PBEsol run on intermetallic ZrRh in #221 finished: ρ = 9.351 g/cm3, nearest-neighbor distance averaged over all atoms = 2.819 Å, unit cell dimension a = 3.255 Å, ⟨d⟩ from the Zr site to its 8 NNs = 2.819 Å; vs experimental value: a = 3.295 Å (diffraction)
r²SCAN run on CScMo in #156 finished: ρ = 5.753 g/cm3, nearest-neighbor distance averaged over all atoms = 2.174 Å, unit cell dimension a = 3.163 Å, lattice parameter c = 15.29 Å, ⟨d⟩ from the Sc site to its 3 NNs = 2.237 Å